crystal	symmetry	system	method	remark	volume [Å³/atom]	experimental value
AlRuTi	Amm2	-	rev-vdW-DF2	-	15.4	-
GaSnAgF₆	P3	-0.75% biaxial strain in the (0001) plane	r2SCAN+rVV10	-	12.9	-
Be2ZnSe3	Cc	-	GGA-PBEsol	-	18.6	-
ScTlS2	R-3m	-	HISS	-	23.2	-
C2H7N3O2	P-1	at 2 GPa	rVV10	-	7.3	C2H7N3O2 (P-1) at ambient pressure: volume 7.98 Å³/atom (293 K, diffraction)
WMn2InB4	Pmmm	-	BEEF-vdW	doubtful	10.2	-
RhCoCdAl	F-43m	-	GGA-PBEsol	-	13.9	-
InLi₆Ba₂	P-3m1	-	HISS	-	29.6	-
C₁₈H₄F₄N₄S₄	P-1	-	rVV10	-	12.0	volume 12.15 Å³/atom (93 K, diffraction)
CaIrRhO6	P-31m	-	SOGGA	-	12.5	-
Nb₄SiC₃ MAX phase	-	-	r²SCAN	-	12.6	-
Cr3Ir	Pm-3n	at 10 GPa	MS2	-	11.7	Cr3Ir (Pm-3n) at ambient pressure: volume 12.85 Å³/atom (diffraction)